DFT results

| crystal | space group | case | theory | result | expt. |
|---|---|---|---|---|---|
| ordered In0.25Al0.5Ga0.25P0.5Sb0.5 | Pm | constrained to the InAl2GaAs2Sb2 lattice | r²SCAN | lowest ω_opt(Γ) (< 0 if imaginary) 57.47 cm-1 | - |
| W2B | I4/mcm | - | HSE06 | DOS near E_F (about ±0.2 eV) 0.434 states/eV per atom | - |
| Sr2SnO4 (strontium orthostannate) | Cmce | at a pressure of 2.5 GPa | HSE06 | computed VBM–CBM gap 4.86 eV | Sr2SnO4 (Cmce) at ambient pressure: optical gap 4.6 eV (roughly, at an unstated temperature, by optical absorption) |
| titanium tantalum germanide (Ti3TaGe2) | P-3m1 | - | HSE06 | lowest ω_opt(Γ) (< 0 if imaginary) 132.3 cm-1 | - |
| Ta2VFeCo2 | C2/m | - | TASK | DOS near E_F (about ±0.2 eV) 1.052 states/eV per atom | - |
| bismuth indium lanthanum telluride (BiIn2LaTe6) | Cm | - | HSE06+D3(BJ) | computed VBM–CBM gap 0.64 eV | - |
| Y2Se3 (yttrium(III) selenide) | R-3c | constrained to the La2Se3 lattice | HSE06 | computed direct band gap 3.050 eV | - |
| Ga1 La1 O1 Se2 | Aem2 | - | GGA-PBEsol | orientationally averaged effective hole mass (harmonic average) 0.455 m_e | - |